DFT results

According to DFT (r2SCAN), ZnAlGeN3 (space group P21) has a formation energy of -0.8 eV per atom.

According to r2SCAN+rVV10, Ag₂ScCl₇ (space group P1̄, triclinic) has a formation energy of -1.3 eV per atom.

At the r2SCAN+U level, Ni₂NbO₅ (space group P1, triclinic) shows a formation energy of -1.9 eV per atom.

According to DFT (r2SCAN), InGe₂ (space group Cmcm, orthorhombic) has a formation energy of 0.0 eV per atom.

At the r2SCAN+rVV10 level, Ta₄SnAs₅ (space group Cm, monoclinic) shows a formation energy of -0.5 eV per atom.

At the r2SCAN+U level, DyV₈O₁₂ (space group C2/c, monoclinic) shows a formation energy of -2.5 eV per atom.

According to r2SCAN+rVV10, IrSbTe₄ (space group P1̄, triclinic) has a formation energy of -0.1 eV per atom.

According to r2SCAN+rVV10, Cu₃Nb₂N₃S (space group Pca2₁, orthorhombic) has a formation energy of -0.7 eV per atom.

At the DFT (r2SCAN) level, Ta₂WO₈ (space group Cm, monoclinic) shows a formation energy of -2.8 eV per atom.

At the DFT (r2SCAN) level, In2Al (space group P-1) shows a formation energy of 0.0 eV per atom.

According to DFT (r2SCAN), Mg₂CdBi₂ (space group P4̄m2, tetragonal) has a formation energy of -0.2 eV per atom.

According to DFT (r2SCAN), ScNi3H (space group P63/mmc) has a formation energy of -0.3 eV per atom.

According to DFT (r2SCAN), LuGaO (space group R-3) has a formation energy of -2.3 eV per atom.

At the hybrid DFT (HSE06) level, SrRu₂O₆ (space group P3̄1m, trigonal) shows a formation energy of -1.5 eV per atom.

At the r2SCAN+rVV10 level, ScAs3S6 (space group P21/m) shows a formation energy of -0.6 eV per atom.

According to DFT (r2SCAN), Li₂BiIO₅ (space group P1̄, triclinic) has a formation energy of -1.3 eV per atom.

According to r2SCAN+rVV10, IrSF (space group Pmmn, orthorhombic) has a formation energy of -1.0 eV per atom.

According to DFT (r2SCAN), In₃SnGeBiAs₂ (space group R3m, rhombohedral) has a formation energy of -0.2 eV per atom.

At the r2SCAN+U level, NaMnNbO₃ (space group P3m1, trigonal) shows a formation energy of -2.3 eV per atom.

According to DFT (r2SCAN), NaSr8Ta3O15 (space group P63/m) has a formation energy of -3.0 eV per atom.

At the DFT (r2SCAN) level, AlSnF7 (space group Imma) shows a formation energy of -3.2 eV per atom.

At the r2SCAN+rVV10 level, ErZrSbO₅ (space group P2₁/c, monoclinic) shows a formation energy of -3.1 eV per atom.

At the HSE06+D3 level, Tl₂SeS (space group P4/mbm, tetragonal) shows a formation energy of -0.3 eV per atom.

At the r2SCAN+U level, NiFeO(PO4) (space group Pnma) shows a formation energy of -2.0 eV per atom.

According to r2SCAN+rVV10, AlSiNSeF2 (space group Pm) has a formation energy of -2.2 eV per atom.

According to DFT (r2SCAN), Ta₃Si (space group I4̄, tetragonal) has a formation energy of -0.5 eV per atom. Experimentally, Ta3Si (P42/n) has a formation enthalpy of -154 kJ/mol (298 K).

According to r2SCAN+rVV10, stumpflite (PtSb) (NM calculation) has a formation energy of -0.4 eV per atom. In the lab, PtSb (P63/mmc) shows a formation enthalpy of -105 kJ/mol (298.15 K, direct synthesis calorimetry).

At the DFT (r2SCAN) level, Mg₂O (space group P6̄m2, hexagonal) shows a formation energy of -1.7 eV per atom.

At the DFT (r2SCAN) level, Zr₅Al₃C₂ (space group Cmcm, orthorhombic) shows a formation energy of -0.7 eV per atom.

According to DFT (r2SCAN), calcium carbonate (CaCO₃) (space group P6₃/mmc, hexagonal) has a formation energy of -2.3 eV per atom. In the lab, CaCO3 (α (calcite)) shows a formation enthalpy of -1208 kJ/mol (298 K).

At the DFT (PBEsol) level, MoCo (space group P2₁/m, monoclinic) shows a formation energy of 0.1 eV per atom.

According to r2SCAN+rVV10, Ti₅As₂ (space group C2/m, monoclinic) has a formation energy of -0.8 eV per atom.